Simulation summary

When SnTiO<sub>4</sub> (space group F-43m) is calculated with r²SCAN0, the computed E<sub>g</sub> (direct) is 6.881 eV.
When GeSSe (space group P3m1) is calculated with DFT-r2SCAN, the computed E<sub>g</sub> (direct) is 0.997 eV.
We ran DFT-PBEsol on TiSn2SiO8 (space group P3m1) (at 2 GPa) and found that its computed E<sub>g</sub> (direct) is 3.215 eV.
We ran DFT-PBEsol on Cs<sub>2</sub>Sn<sub>2</sub>Cl<sub>3</sub>Br<sub>3</sub> (space group Pmm2) ((001) in-plane biaxial strain of -1.2%) and found that its computed E<sub>g</sub> (direct) is 0.231 eV. Experiment gives unstrained CsSnCl1.5Br1.5 (alloy, Pm-3m) a band gap of 2.26 eV (diffuse reflectance).
We ran HSE06@PBE on TaNbO5 (space group Pmc21) (+2.4% biaxial strain in the (010) plane, other dimensions held) and found that its computed E<sub>g</sub> (direct) is 4.509 eV.
We ran DFT (LDA) on MgZnO<sub>2</sub> (space group P3m1) and found that its computed E<sub>g</sub> (direct) is 1.585 eV. In the lab, MgZnO2 (alloy, P63mc) shows a band gap of 4.5 eV (film).
When Lu2ScAlO6 (space group I4/m) is calculated with DFT-PBE, the computed E<sub>g</sub> (direct) is 3.666 eV.
We ran HSE06@PBE on In<sub>5</sub>P<sub>4</sub>As (space group Imm2) and found that its computed E<sub>g</sub> (direct) is 0.824 eV.
When SrPbZr2O6 (space group Pmm2) (+0.8% biaxial strain in the (010) plane) is calculated with DFT (LDA), the computed E<sub>g</sub> (direct) is 3.272 eV.
We ran DFT-HSE06 on magnesium tin nitride (MgSnN<sub>2</sub>) (space group P3m1) and found that its computed E<sub>g</sub> (direct) is 0.758 eV. Experimentally, MgSnN2 (alloy, Fm-3m) has a band gap of 2.3 eV.
When Pb2ZrSnO6 (space group Amm2) (-3% biaxial strain in the (100) plane, other dimensions held) is calculated with DFT-r2SCAN, the computed E<sub>g</sub> (direct) is 3.386 eV.
When rutile GeO2 (space group P42/mnm) (at 8 GPa) is calculated with GW (G0W0 from PBE), the computed E<sub>g</sub> (direct) is 4.570 eV. In the lab, GeO2 (rutile, P42/mnm) at ambient pressure shows a band gap of 4.68 eV (10 K, optical absorption).